## Pb5Se3Te2 (Immm, No. 71)
N12-SX results
theoretical smallest direct gap: 0.896 eV

## LiRhSe2 (P-3m1)
MS2 results
theoretical smallest direct gap: 1.180 eV

## cesium scandium sulfide (CsScS2) (P63/mmc, No. 194)
HISS results
theoretical smallest direct gap: 4.080 eV

## O2Si (Ibam, No. 72)
DD-PBE0+SOC results
theoretical smallest direct gap: 10.46 eV
experiment: O2Si (P42/mnm): optical gap 8.75 eV (single crystal, 290 K, optical absorption threshold)

## 3R beta-CCuNS
HSE06 results
theoretical smallest direct gap: 3.671 eV
experiment: CCuNS (rhombohedral beta-CCuNS, R3m): smallest direct gap 3.84 eV (film, UV-vis absorption)

## Mg3O8Si2Zn (Cm, No. 8), +2% strain applied along the [001] axis
HSE06 results
theoretical smallest direct gap: 5.641 eV
energy relative to the unstrained cell: 3.264 meV/atom
uniaxial stress, positive in tension: 5.915 GPa

## GeS2Se2Sn (Pm, No. 6)
r2SCAN+rVV10 results
theoretical smallest direct gap: 0.689 eV

## BiGe2SbSe5 (Cm, No. 8), -1% strain applied along the [100] axis
GW (G0W0 from HSE06) results
theoretical smallest direct gap: 0.510 eV

## CdZn4SSe4 (I-4m2)
PBEsol results
theoretical smallest direct gap: 1.079 eV

## GaAlN2 (I-42d), -2.25% biaxial strain in the (001) plane
HSE06 results
theoretical smallest direct gap: 4.425 eV
energy relative to the unstrained cell: 10.86 meV/atom
mean in-plane stress, positive in tension: -7.178 GPa

## zinc aluminum tin nitride (ZnAl2SnN4) (Pm, No. 6)
GW (G0W0 from r2SCAN) results
theoretical smallest direct gap: 2.395 eV

## CdTlPSe (R3m), on the lattice of CdInPSe
HSE06 results
theoretical smallest direct gap: 0.411 eV

## barium zirconium lead oxide (Ba2ZrPbO6) (Fm-3m, No. 225), -1% strain applied along the [111] axis
PBEsol results
theoretical smallest direct gap: 2.451 eV

## calcium lanthanum silver sulfide (CaLaAgS3) (P21/m, No. 11)
HISS+SOC results
theoretical smallest direct gap: 2.484 eV

## AlB3N4 (P-43m, No. 215), -1.5% strain applied along the [111] axis
PBEsol results
theoretical smallest direct gap: 3.303 eV

## HfSTe (P63mc, No. 186)
HSE06 results
remark: doubtful
theoretical smallest direct gap: 1.136 eV

## scheelite-type O4ScV
optPBE-vdW results
theoretical smallest direct gap: 2.296 eV
experiment: O4ScV (I41/amd): optical gap 3.49 eV (77 K, lowest band of the luminescence excitation spectrum)

## Ag2CdZn3AlGaS8 (P1)
HSE06 results
theoretical smallest direct gap: 2.923 eV

## cadmium mercury zinc oxide (Cd2HgZn3O6) (P3m1, No. 156), fixed Mg2HgZn3O6 cell
HSE06 results
theoretical smallest direct gap: 0.429 eV

## stannite-type Cu2HgSe4Sn
TPSSh results
theoretical smallest direct gap: 0.177 eV
experiment: band gap 0.17 eV (stannite, 300 K, direct)

## rubidium lithium tantalum oxide (RbLiTa2O6) (Pmm2, No. 25)
HSE06 results
theoretical smallest direct gap: 3.822 eV

## lithium oxide (LiO) (P-6m2, No. 187)
LDA results
theoretical smallest direct gap: 2.168 eV
experiment: LiO (P63/mmc): optical gap 3.0 eV (powder, 295 K, UV/Vis diffuse reflectance)

## beryllium cadmium mercury selenide (BeCdHgSe3) (Cm, No. 8)
rSCAN results
theoretical smallest direct gap: 0.944 eV

## HfN2STi (I4mm, No. 107), (001) plane strained biaxially by +1%, remaining dimensions unchanged
LC-ωPBE+SOC results
theoretical smallest direct gap: 6.471 eV
energy relative to the unstrained cell: 3.592 meV/atom
mean in-plane stress, positive in tension: 3.165 GPa

## Al2AsBP2 (I-4m2, No. 119), (001) plane strained biaxially by -2.4%, remaining dimensions unchanged
DSH results
theoretical smallest direct gap: 1.617 eV

## rock salt OZn, [110]–[001] shear strain: +3.6%
HSE03 results
theoretical smallest direct gap: 3.475 eV
experiment: unstrained OZn (wurtzite, P63mc): band gap 3.2 eV

## gallium scandium indium nitride (GaSc2In3N6) (P3m1, No. 156)
DSH results
theoretical smallest direct gap: 2.567 eV

## LiPbSb (P4/nmm)
HSE12 results
theoretical smallest direct gap: 1.185 eV

## sodium cadmium aluminum sulfide (NaCd2AlS4) (I-42m, No. 121)
HSE06 results
theoretical smallest direct gap: 3.136 eV
hole mass (harmonic mean over directions): 0.826 m_e

## sodium strontium osmium oxide (Na2SrOsO6) (Fm-3m, No. 225)
r²SCAN results
theoretical smallest direct gap: 1.168 eV

## barium strontium tantalum oxide (Ba3SrTa2O9) (P-3m1, No. 164), (10-10) plane strained biaxially by +2.4%, remaining dimensions unchanged
GLLB-SC results
theoretical smallest direct gap: 6.235 eV

## yttrium aluminum nitride (Y2AlN3) (Immm, No. 71), +2.4% isotropic strain within the (010) plane
HSE06 results
theoretical smallest direct gap: 2.277 eV